CdSe in No. 136
functional: r2SCAN+D4
volume: 30.0 Å³/atom
lab value: CdSe (P63mc): volume = 28.05 Å³/atom (diffraction)